First-principles data

| compound | symmetry | theory | result | expt. |
|---|---|---|---|---|
| Pb3Pa2Se8 | C2/m | DFT-HSE06 | calculated band-gap energy 1.5 eV | - |
| orthorhombic gadolinium barium copper oxide | - | DFT-r2SCAN | density of states at the Fermi level 0.20 per eV per atom | - |
| SrFeNiAs2 | I-4m2 | r²SCAN+SOC | MAE/V -0.38 MJ/m³; MCA energy -0.22 meV per magnetic atom | - |
| Ti3FeNi12 | P4/mmm | DFT-r2SCAN | maximum sphere-projected spin moment 3.31 μB | - |
| CH6MnN10 | P21/c | r²SCAN+rVV10 | elastic constant C44 12.9 GPa; elastic constant C55 10.2 GPa; elastic constant C66 10.7 GPa; elastic constant C15 -4.5 GPa; elastic constant C25 1.3 GPa; elastic constant C35 2.2 GPa | - |
| C12H12ClCuN5O6 | P-1 | r²SCAN+rVV10 | formation enthalpy -0.2 eV atom⁻¹ | - |
| Th2Fe17 | R-3m | DFT-r2SCAN | free-carrier plasma frequency 3.02 eV; r.m.s. Fermi speed 2.86 ×10⁵ m/s; ρλ 20.0 ×10⁻¹⁶ Ω m²; minimum plasma frequency 2.92 eV; highest plasma frequency ω_p in any direction 3.07 eV; ρλ product along the best axis 18.7 ×10⁻¹⁶ Ω m² | - |
| erbium(III) iodide | C2/m | r²SCAN+rVV10 | formation enthalpy -1.6 eV atom⁻¹ | ErI3 (β): formation enthalpy -140 kcal/mol (298 K) |
| C4H4IN3 | Cmce | DFT-HSE06 | calculated direct gap E_g^dir 3.56 eV; calculated band gap with SOC 3.50 eV; calculated smallest same-k valence-to-conduction gap with SOC 3.50 eV | - |
| C8H6Br4 | P21/c | r²SCAN+rVV10 | energy separation between the two highest valence bands 0.00 eV | - |
| BaCuZnGa | R3m | DFT-r2SCAN | distance between the nearest copper and zinc atoms 2.49 Å; distance between the nearest zinc and gallium atoms 2.58 Å; distance between the nearest barium and copper atoms 3.27 Å | - |
| beta-zinc molybdenum oxide | - | DFT-r2SCAN | elastic constant C11 235 GPa; elastic constant C12 99.7 GPa; elastic constant C13 121 GPa; elastic constant C22 188 GPa; elastic constant C23 111 GPa; elastic constant C33 286 GPa | - |
| Ba3Pt2Bi7 | P2/m | r²SCAN+rVV10 | ρλ figure of merit along the worst transport axis 39.0 ×10⁻¹⁶ Ω m² | - |
| MnAgAuAl | F-43m | DFT-r2SCAN | imaginary part of the interband dielectric function at 0.5 eV 26; imaginary part of the interband dielectric function at 0.75 eV 13; imaginary part of the interband dielectric function at 1 eV 11; imaginary part of the interband dielectric function at 1.25 eV 16; imaginary part of the interband dielectric function at 1.5 eV 20; imaginary part of the interband dielectric function at 2 eV 5.8 | - |
| Ca2Pd3SnGe4 | P-4m2 | DFT-r2SCAN | free-carrier plasma frequency 4.32 eV; r.m.s. Fermi speed 6.47 ×10⁵ m/s; ρλ 18.0 ×10⁻¹⁶ Ω m²; minimum plasma frequency 3.41 eV; highest plasma frequency ω_p in any direction 4.72 eV; ρλ product along the best axis 15.8 ×10⁻¹⁶ Ω m² | - |
| NaCaFeH6 | F-43m | DFT-r2SCAN | magnetic moment per atom 0.0 μB per atom | - |
| pyroxene NaMnGe2O6 | - | r²SCAN+U shifted to the HSE06 gap | static refractive index n(0) 1.85; high-frequency dielectric constant 3.43; n at 589 nm 1.90; Δn (long-wavelength limit) 0.143; optical anisotropy Δn (589 nm) 0.162; direct optical absorption onset E_onset at 1 μm⁻¹ 2.93 eV | - |
| C8H6O3W | P21/c | r²SCAN+rVV10 | average QTAIM charge of W 1.61 e; average QTAIM charge of H 0.06 e; average QTAIM charge of C 0.21 e; average QTAIM charge of O -1.21 e | - |
| C11H14BrKN4O2Pt | C2/m | r²SCAN+rVV10 | volume 11 Å^3/atom | - |
| Rb3Cd2PdF9 | P-3m1 | DFT-r2SCAN | T_CW -67 K | - |
| Mg5ZnN4 | Pmmn | DFT-r2SCAN | elastic constant C44 81.0 GPa; elastic constant C55 60.2 GPa; elastic constant C66 32.8 GPa | - |
| NaCu2UBr8 | P-1 | r²SCAN+U | Cu quadrupolar coupling constant C_Q (absolute value) 51.4 MHz; highest pure quadrupole resonance frequency of copper 26.0 MHz | - |
| C30H22Cl6N6Pd | P-1 | r²SCAN+rVV10 | energy above the convex hull 374 meV atom⁻¹; atomisation energy per atom 4.97 eV atom⁻¹; volumetric mass density 1.78 g/cm^3 | - |
| HfNiRhAl | F-43m | DFT-r2SCAN | B_0 186 GPa | - |
| CuAl2Se3S | P1 | DFT-r2SCAN | K/G 2.43; longitudinal sound velocity 3.96 km s⁻¹; speed of sound (transverse waves) 2.04 km s⁻¹; average sound speed v_avg 2.28 km s⁻¹; T_D 239 K; glass limit of κ_lat 0.55 W/mK | - |
| HfCo6P4 | P-6m2 | DFT-r2SCAN | mean Hf Bader volume 12.2 Å^3; mean Co Bader volume 9.9 Å^3; mean P Bader volume 13.3 Å^3 | - |
| RbZn4(BO3)3 | P2/c | DFT-r2SCAN | elastic constant C46 5.4 GPa | - |
| C19H14O3 | P-1 | r²SCAN+rVV10 | n-type DOS effective mass 4.1 m₀; conduction-band effective DOS at room temperature 2.1e+20 per cm³; ΔE to next CB 0.12 eV; effective mass of holes 4.6 m₀; valence-band density-of-states effective mass 4.3 m₀; effective valence band density of states (300 K) 2.2e+20 per cm³ | - |
| Y8Ga3Te4Se | R-3m | r²SCAN+rVV10 | average QTAIM charge of Y 1.66 e; average QTAIM charge of Ga -2.01 e; average QTAIM charge of Te -1.43 e; average QTAIM charge of Se -1.55 e | - |
| hcp aluminium | P63/mmc | DFT-r2SCAN | free-carrier plasma frequency 12.71 eV; r.m.s. Fermi speed 16.1 ×10⁵ m/s; ρλ 5.01 ×10⁻¹⁶ Ω m²; minimum plasma frequency 12.29 eV; highest plasma frequency ω_p in any direction 13.53 eV; ρλ product along the best axis 4.45 ×10⁻¹⁶ Ω m² | Al (Fm-3m): plasma energy 14.98 eV, product of resistivity and mean free path 7.6 10⁻¹⁶ Ω m² (single crystal, by Fuchs' model, residual resistivity against thickness) |
| Ca2AuAs2 | C2/m | DFT-r2SCAN | Ca 3d contribution to N(E_F) in states per eV per Ca atom 0.027; Au 5d contribution to N(E_F) in states per eV per Au atom 0.016; As 4s contribution to N(E_F) in states per eV per As atom 0.013; As 4p contribution to N(E_F) in states per eV per As atom 0.048 | - |
| Cs3HgF6 | P21/c | DFT-r2SCAN | mean Cs Bader volume 37.0 Å^3; mean Hg Bader volume 16.0 Å^3; mean F Bader volume 17.7 Å^3 | - |